Calculated properties

Formula & Space group & Case & measured & Method & Average volume per atom [Å^3/atom] \\
\hline
ordered Na0.5Li0.5NbO3 & R3 & - & - & MACE-MPA-0+D3(BJ) (machine-learned potential) & 11.6 \\
ordered Ba0.5Sr0.5ZrS3 & P-6m2 & - & - & PBE & 25.6 \\
TlBPAs & R3m & - & - & PBEsol & 19.7 \\
SI & Aea2 & - & - & r2SCAN+D3(BJ) & 33.1 \\
4H-SiC & P63mc & +1.6% axial strain in the [1-100] direction & unstrained SiC (24-layer polytype, R3m): volume = 10.37 Å³/atom (diffraction) & GFN1-xTB (tight binding) & 11.4 \\
hcp Re & P63/mmc & P = 5 GPa & Re (P63/mmc) at ambient pressure: volume = 14.71 Å³/atom (diffraction) & PBE & 14.8 \\
ordered Hf0.25Zr0.75O2 & Pmmm & - & - & MACE-MPA-0 (machine-learned potential) & 11.3 \\
HfNbN2 & P4/mmm & - & - & rVV10 & 11.5 \\